Computed values

According to HSE06, Rb6O(AsO4)Cl (space group F-43m) has a theoretical smallest direct band-gap energy E_g,dir of 2.93 eV and a bandgap calculated with spin–orbit coupling (SOC) of 2.87 eV.
At the r²SCAN level, intermetallic Mg14ZrAl (space group Amm2) shows a CIE L* of 91, a CIELAB red-green coordinate a* of 1, a colour coordinate b* of 0.00 and a C*_ab of 1.
At the r²SCAN level, Na2SO4-III shows a mean atomic volume of 12.3 Å³/atom. In experiments on it, the volume is 12.57 Å³/atom (diffraction).
At the r²SCAN level, CdAsP (space group I212121) shows a bulk modulus B_0 of 48 GPa.
According to r²SCAN, La6GaSn2 (space group P-62m) has an average Bader volume of La of 29.8 Å³, an average Bader volume of Ga of 35.4 Å³ and an average Bader volume of Sn of 44.0 Å³.
At the r²SCAN level, β-Zn3(PO4)2 (space group P21/c) shows a stiffness coefficient c11 of 124 GPa, a stiffness coefficient c12 of 78.5 GPa, a stiffness coefficient c13 of 54.2 GPa, a stiffness coefficient c22 of 170 GPa, a stiffness coefficient c23 of 87.7 GPa and a stiffness coefficient c33 of 108 GPa.
According to r²SCAN, intermetallic YPt2Al (space group P63/mmc) has a mean atoms-in-molecules (AIM) charge on Y of 1.82 e, a mean atoms-in-molecules (AIM) charge on Pt of -1.86 e and a mean atoms-in-molecules (AIM) charge on Al of 1.89 e.
At the r2SCAN+U level, the cobalt aluminum tungsten oxide CoAlW2O8 (space group P-1) shows a stiffness coefficient c24 of 5.8 GPa, a stiffness coefficient c25 of -16.4 GPa, a stiffness coefficient c26 of -10.7 GPa, a stiffness coefficient c34 of -4.0 GPa, a stiffness coefficient c35 of -16.7 GPa and a stiffness coefficient c36 of -1.9 GPa.
According to r²SCAN, Hf2Ti4C3S3 (space group C2/c) has a mean atoms-in-molecules (AIM) charge on Hf of 1.91 e, a mean atoms-in-molecules (AIM) charge on Ti of 1.64 e, a mean atoms-in-molecules (AIM) charge on C of -2.12 e and a mean atoms-in-molecules (AIM) charge on S of -1.34 e.
According to r²SCAN, La6N2Se3S (space group C2/m) has an absorptive part of the interband relative permittivity at 3 eV of 3.1 and an absorptive part of the interband relative permittivity at 5 eV of 6.4.
At the r²SCAN level, intermetallic MoPt12Zn3 (space group P4/mmm) shows a mean atoms-in-molecules (AIM) charge on Mo of 1.31 e, a mean atoms-in-molecules (AIM) charge on Pt of -0.31 e and a mean atoms-in-molecules (AIM) charge on Zn of 0.79 e.
According to r2SCAN + SOC, the silver indium aluminum oxide Ag2InAlO4 (space group P-3m1) has a spin-splitting energy ΔE (VB) of 0.00 meV, an α (VB spin splitting) of 0.00 eV Å, a conduction-band spin splitting Δ_c of 0.00 meV and a conduction band spin splitting parameter α_c of 0.00 eV Å.
At the r²SCAN level, intermetallic SrCu2Sn2 (space group C2/m) shows a mean atoms-in-molecules (AIM) charge on Sr of 1.39 e, a mean atoms-in-molecules (AIM) charge on Cu of -0.41 e and a mean atoms-in-molecules (AIM) charge on Sn of -0.29 e.
According to r2SCAN+rVV10, the barium uranium titanium sulfide Ba2UTiS6 (space group C2/m) has a magnitude of the U spin magnetic moment with spin-orbit coupling of 1.31 μB, a magnitude of the Ti spin magnetic moment with spin-orbit coupling of 0.48 μB and a total spin magnetic moment with spin-orbit coupling of 1.91 μB per formula unit.
At the r²SCAN level, Zr4SiSb7 (space group Pm) shows a mean atoms-in-molecules (AIM) charge on Zr of 1.46 e, a mean atoms-in-molecules (AIM) charge on Si of -0.57 e and a mean atoms-in-molecules (AIM) charge on Sb of -0.75 e.
According to r²SCAN, Sr3Au6Ge2Si (space group P-3m1) has a heat of formation of -0.54 eV/atom.
At the r²SCAN level, intermetallic TiCo2Al3 (space group P4/mmm) shows a Co quadrupolar coupling constant C_Q (absolute value) of 10.5 MHz and a frequency of the uppermost Co NQR line of 2.24 MHz.
According to r²SCAN, intermetallic Sr2RhPtZn (space group Imm2) has a nearest-neighbour Rh–Zn distance of 2.56 Å, a nearest-neighbour Pt–Zn distance of 2.63 Å and a nearest-neighbour Sr–Pt distance of 3.15 Å.
According to r²SCAN, intermetallic NiPd3Cu6 (space group P21/m) has a principal component of the electric field gradient at the nickel site of -0.96 ×10²¹ V/m², a η of the EFG at Ni of 0.31, a Ni quadrupolar coupling constant C_Q (absolute value) of 3.77 MHz and a frequency of the uppermost Ni NQR line of 1.91 MHz.
According to r²SCAN, the rubidium barium plutonium oxide Rb4BaPu3O12 (space group Im-3m) has an energy above the hull (EAH) of 25 meV/atom, an E_coh of 5.05 eV/atom, a crystallographic density D_x of 6.83 g/cm3 and a formation enthalpy with spin-orbit coupling of -2.670 eV/atom.
According to r2SCAN+U+rVV10, C12H18Mn3N4O18 (space group P-1) has a conduction-band effective mass of 7.10 m_0.
According to r2SCAN+rVV10, TlAgBaI4 (space group P21/m) has a barium 5p band centre (filled states only, valence band top at zero) of -12.83 eV, an I 5p electron count per atom (filled states) of 5.5 and an iodine 5p band centre (filled states only, valence band top at zero) of -1.74 eV.
At the r²SCAN level, intermetallic Zr2Cu2Ag (space group P4/mbm) shows a PDOS(E_F) of zirconium 4d orbitals per eV per atom of Zr of 1.56, a PDOS(E_F) of copper 3d orbitals per eV per atom of Cu of 0.16 and a PDOS(E_F) of silver 4d orbitals per eV per atom of Ag of 0.093.
According to r²SCAN, intermetallic Hf3Mn2In3 (space group P-62m) has an In 5p electron count per atom (filled states) of 2.3 and an occupied In 5p band center relative to the Fermi level of -3.07 eV.